Computed values

Calculations on KBaP (F4̄3m, #216) with HSE06 yield a theoretical band gap of 1.8 eV.
With r2SCAN+rVV10, we obtain for AgZn₂InTe₄ (I4̄, #82) a theoretical band gap of 0.9 eV.
Calculations on KAg₉Zn₂ (I4₁/amd, #141) with r2SCAN yield a theoretical band gap of 0.0 eV.
Calculations on Rb2SnI6 (Fm-3m) with HSE06 yield a theoretical band gap of 0.7 eV.
With HSE06, we obtain for Zn₃O(SO₄)₂ (P2₁/m, #11) a theoretical band gap of 5.6 eV.
With DD-r2SCANH with spin-orbit coupling, we obtain for Ba3Ti2O7 (I4/mmm) a theoretical band gap of 3.9 eV.
With r2SCAN, we obtain for NiAs-type CrSb (P63/mmc) a theoretical band gap of 0.0 eV. Experiment gives it a band gap of 0 eV (metallic, no gap).
With HSE06, we obtain for Al₄As₃P (P4̄3m, #215) a theoretical band gap of 2.0 eV.
Calculations on Si₂(CN₂)N₂ (Aea2, #41) with HSE06 yield a theoretical band gap of 5.8 eV.
Calculations on Fe₃GaSi₂ (P3̄m1, #164) with r2SCAN yield a theoretical band gap of 0.0 eV.
Calculations on LiNbO3-type MnSnO₃ with HSE06 yield a theoretical band gap of 1.9 eV.
Calculations on Sr₃Ir₄Si₄ (I4̄3m, #217) with r2SCAN yield a theoretical band gap of 0.0 eV.
With GW (G0W0@r2SCAN), we obtain for LaAuO₂ (P6₃/mmc, #194) (start: r²SCAN) a theoretical band gap of 4.1 eV.
Calculations on MgNiSnO₄ (P4₁22, #91) with r2SCAN yield a theoretical band gap of 2.0 eV.
With HSE06, we obtain for rucklidgeite (PbBi₂Te₄) a theoretical band gap of 0.8 eV. Measurements on PbBi2Te4 (R-3m) find a band gap of 0.23 eV (an indirect gap, at 17 K, by angle-resolved photoemission, on a single crystal).
With G0W0 with spin-orbit coupling, we obtain for BaInF₅ (C2/c, #15) a theoretical band gap of 8.4 eV.
Calculations on sphalerite ZnTe with HSE06 yield a theoretical band gap of 2.2 eV. In the lab, ZnTe (F-43m) shows a band gap of 2.39 eV (2 K).
Calculations on Hf₃SnO₈ (P1, #1) with evGW0 yield a theoretical band gap of 6.0 eV.
Calculations on Cu3MgV4O14 (P1) with r2SCAN+U yield a theoretical band gap of 2.0 eV.
Calculations on HoMn6Sn6 (P6/mmm) with r2SCAN (remark: 4f levels left out) yield a theoretical band gap of 0.0 eV.
With r2SCAN, we obtain for CoAsP (P2₁/c, #14) a theoretical band gap of 0.6 eV.
Calculations on Rb₂K₂OI₂ (I4/mmm, #139) with r2SCAN+rVV10 yield a theoretical band gap of 1.6 eV.
With HSE06, we obtain for CaThI6 (P-31c) a theoretical band gap of 3.8 eV.
With QSGW, we obtain for Cd₂Ge₂As₃P (C2, #5) a theoretical band gap of 0.9 eV.